Computed values

| compound | symmetry | case | method | remark | result | measured |
|---|---|---|---|---|---|---|
| t-tellurium | - | (0001)-oriented surface, 9.9 Å slab | LDA | - | WF 4.56 eV | Te (A8, P3121): work function 4.73 eV (thermionic) |
| CoFe | Imma | - | EAM (force field) | - | atomic volume 11.4 Å³/atom | CoFe (Pm-3m): volume 11.66 Å³/atom (diffraction) |
| WMo2Se6 | Cm | - | LDA | - | calculated direct gap E_g,dir 1.364 eV | - |
| VSnSe4 | P2/m | sheet, 1 layer | PBE+D3(BJ) | - | mean density of states in a window of roughly ±0.2 eV centred on E_F 0.502 states/eV per atom; spin polarization near E_F 62.60 %; largest atomic spin magnetic moment 0.960 μ_B | - |
| A-type lanthana | - | (0001)-oriented surface, 12.1 Å slab | PBEsol | - | IP 5.56 eV | - |
| Fe2Si | P-3m1 | (10-10) surface, 6.7 Å film | PBEsol | doubtful | magnetization M 1.02 Bohr magnetons per atom | - |
| ordered Ge₀.₂₅Si₀.₇₅ | P3m1 | (112̄0)-oriented surface, 11.7-Å-thick slab passivated with hydrogen | PBE0@PBE | - | electron affinity 2.86 eV | - |
| ordered Ga₀.₅Al₀.₅P₀.₆₂₅As₀.₃₇₅ | Cm | - | LDA | - | calculated widest band gap in the vicinity of the Fermi level 1.220 eV; calculated HOMO-LUMO gap 1.220 eV | - |
| ordered Nb₀.₅Ta₀.₅Si | Pmm2 | substitutional Pb impurity at the Ta site, site fraction 1/8 | PBEsol | - | energy of substitution 3.46 eV | - |
| Ag2Al5 | R-3m | neutral Ag interstitial, 28-atom cell, Al-rich | PBEsol | - | defect formation energy 3.02 eV | - |
| ordered Mg₀.₄Zn₀.₆O | I4̄m2 | neutral Zn vacancy (site 1 of 2), 50 atoms per supercell | PBEsol | - | average outward movement of the atoms coordinating the defect site 0.221 Å; maximum host-atom displacement 0.235 Å | - |
| ordered Zr₀.₅Ti₀.₅Si | Pmn2₁ | (100)-oriented surface, 7.5 Å slab | PBE | - | surface energy σ 1.82 J/m² | - |
| CdTiBr₃Cl₃ | - | isolated sheet | r2SCAN | - | electron affinity 5.62 eV | - |
| alpha-germanium monosulfide | - | isolated sheet, 2-layer-thick film | HSE06@PBE | - | calculated direct gap E_g,dir 2.115 eV | bulk GeS (Pnma): smallest direct gap 1.59 eV (single crystal, 295 K, photoreflectance) |
| ZrSnS₂Se₂ | Pm | isolated sheet, layer number N = 1 | rev-vdW-DF2 | - | formation energy -0.84 eV/atom | - |
| Sn4As3 | R-3m | (10-11) surface, 10.7 Å film | r2SCAN | - | calculated E_gap 0.00 eV | bulk Sn4As3 (laitakarite type, R-3m): band gap 0 eV (a metal, no gap) |